Simulation summary

According to GGA-PBEsol, P substituting for Sn in Co3InSnS2 in R-3m (1 in 4) (remark: doubtful: the moment doesn't fit the electron count, so bands are partly filled on this k-mesh) has a total magnetization of the cell of 0.790 μB and a maximum atom-resolved spin moment of 0.082 μB.

At the LAK level, ordered GaAs₀.₂Sb₀.₈ in Cm shows an average volume per atom of 29 Å³ per atom.

According to WC, a (100) slab of white tin (Sn) (17.3 Å thin film) has a DOS near E_F (about ±0.2 eV) of 0.482 states/eV per atom.

According to PBE+D4, a neutral arsenic self-interstitial in ordered Ga₀.₇₅Al₀.₂₅As in P1 (32-atom supercell, referenced to the pure elements) (remark: doubtful: it includes the strain energy of another functional's geometry) has a formation enthalpy of 3.0 eV.

According to GGA-PBE, a (110) slab of Nb in Im-3m (9.4 Å thin film) has a DOS near E_F (about ±0.2 eV) of 1.348 states/eV per atom.

According to RPBE, CoAg₃ in Pm-3m (remark: doubtful) has a DOS near E_F (about ±0.4 eV) of 0.630 states/eV per atom and a near-E_F spin polarization of -56.99 %.

At the LDA level, a neutral vacancy on the nitrogen sublattice (next to 2 Ge and 1 Si) in GeSiN₂O in Cm (30-atom supercell, referenced to the pure elements) (remark: doubtful) shows a formation enthalpy of 4.2 eV.

In the lab, Cr3Si (Pm-3n) shows a density of 6.429 g/cm³ (X-ray). According to GGA-PBEsol, Cr₃Si in Fm-3m has a unit cell dimension a of 5.644 Å, a crystallographic density D_x of 6.802 g/cc, an average distance from each atom to its closest neighbor of 2.444 Å and a minimum nearest-neighbour distance of 2.444 Å.

At the SevenNet-0+D3(BJ) (machine-learned potential) level, a free-standing 2D crystal of Ti₂N₂FBr in Pmm2 (1 ML) shows a ΔH_f of -1.8 eV atom⁻¹.

According to GGA-PBEsol, indium substituting for germanium in La₂Mn₃Ir₃Ge₄ in P2/m (25% In-doped) has a DOS near E_F (about ±0.4 eV) of 0.678 states/eV per atom, a near-E_F spin polarization of -39.79 %, a total magnetization of the cell of 7.585 μB and a maximum atom-resolved spin moment of 2.725 μB.

As measured, SnO2 (P42/mnm) has an electron affinity of 4.3 eV. At the LDA level, a (100) slab of rutile SnO₂ in P4₂/mnm (9.5 Å thin film) shows an E_vac − E_CBM of 6.8 eV.

According to GGA-PBEsol, ordered Hf₀.₅Ti₀.₅Si in Pmc2₁ has a DOS near E_F (about ±0.2 eV) of 0.274 states/eV per atom.

As measured, Na3SbSe3 (P213) has a = 9.023 Å (single crystal, 123 K, single-crystal X-ray diffraction). At the GGA-PBE level, Na3SbSe3 in P213 shows a unit cell dimension a of 9.074 Å.

At the PBE+D3 level, a (11-20) slab of Al₂AsBi in R3m (6.3 Å thin film) shows a work function of 4.6 eV.

According to PET-OMat-S (machine-learned potential), MnPdNiAl in P4mm has a bulk modulus B_0 of 143 GPa.

At the PET-OMat-S (machine-learned potential) level, ordered Sc₀.₂₅In₀.₇₅N in Pm-3m shows a ΔH_f of -0.3 eV atom⁻¹.

When GeSe (Pnma) is measured, the band gap is 1.0 eV (single crystal, optical absorption). At the GGA-PBEsol level, alpha-GeSe shows a calculated electronic band gap of 0.6 eV.

According to GGA-PBE, zinc substituting for nickel (site 2 of 2) in RuCoNi₂Si₈ in P2/m (1 in every 4 substituted) has a unit cell dimension a of 6.781 Å, a b lattice parameter of 3.909 Å, a unit-cell parameter c of 6.732 Å, a mean distance between the dopant and its 8 nearest neighbours of 2.505 Å and an atomic volume change ΔΩ/Ω_0 of 2.950 %.

According to rev-vdW-DF2, a (010) slab of orthorhombic PdSi (6.9 Å thin film) (remark: doubtful: it includes the strain energy of another functional's geometry) has a surface energy γ of 1.7 J/m2.

According to r²SCAN, a (100) slab of PtNiSiGe in P2₁ (10.8 Å thin film) has a surface energy γ of 1.7 J/m2.

According to GGA-PBEsol, a free-standing 2D crystal of ZrSnN₂Cl₂ has an E_vac − E_VBM of 7.0 eV.

At the r²SCAN level, a free-standing 2D crystal of Zn₃Pb₂SiCl₁₈ shows an E_vac − E_CBM of 6.2 eV.

According to LDA, Ge substituting for P in Na4HgP2 in R-3m (1 in 8) (remark: doubtful: the moment doesn't fit the electron count, so bands are partly filled on this k-mesh) has a calculated largest eigenvalue gap in the neighborhood of the Fermi level of 0.431 eV and a calculated gap between the highest occupied and lowest unoccupied levels of 0.000 eV.

At the GGA-PBE level, RhCo₂ in P-3m1 shows a DOS near E_F (about ±0.2 eV) of 1.237 states/eV per atom, a mean carrier speed at the Fermi energy of 3.168 10⁵ m/s, a near-E_F spin polarization of -46.65 % and a maximum atom-resolved spin moment of 1.862 μB.

According to GGA-PBEsol, a (001) slab of fcc Cu (7.2 Å thin film) has a DOS near E_F (about ±0.2 eV) of 0.360 states/eV per atom.

When SiO2 (amorphous) is measured, the ionisation energy is 9.4 eV. At the GGA-PBEsol level, a (0001) slab of α-quartz SiO₂ in P3₂21 (7.3 Å thin film) shows an E_vac − E_VBM of 8.5 eV.

Experiment gives HfPdSi (Pnma) a = 6.57, b = 3.874, c = 7.565 Å (diffraction, on the paper's own axes). According to GGA-PBEsol, HfPdSi in Pnma has a unit cell dimension a of 6.540 Å, a b lattice parameter of 3.864 Å, a unit-cell parameter c of 7.532 Å, a crystallographic density D_x of 10.92 g/cc, an average distance from each atom to its closest neighbor of 2.554 Å and a minimum nearest-neighbour distance of 2.469 Å.

According to GGA-PBE, a neutral gallium-on-antimony antisite (site 1 of 2) in Ga₃AsSb₂ in P3m1 (periodic cell with 24 atoms) has an average outward movement of the atoms coordinating the defect site of -0.141 Å and a maximum displacement of a host atom from its unrelaxed position of 0.145 Å.

At the LDA level, the (100) surface of VMoCo2Si2 in Pmn21 (5.3 Å film) shows a DOS near E_F (about ±0.2 eV) of 1.157 states/eV per atom.

According to GGA-PBE, a (110) slab of cubic InN (5.3 Å thin film) has an E_vac − E_VBM of 5.1 eV.

At the PET-OMat-S (machine-learned potential) level, ordered Al₀.₇₅Ga₀.₂₅Te in I422 shows a max. Γ phonon freq. (computed cell) of 326.6 cm-1.

At the GGA-PBEsol level, Sc2GaIn3N6 in C2/m shows a v_t (polycrystal) of 3.916 km/s and a θ_D^el of 572.5 K.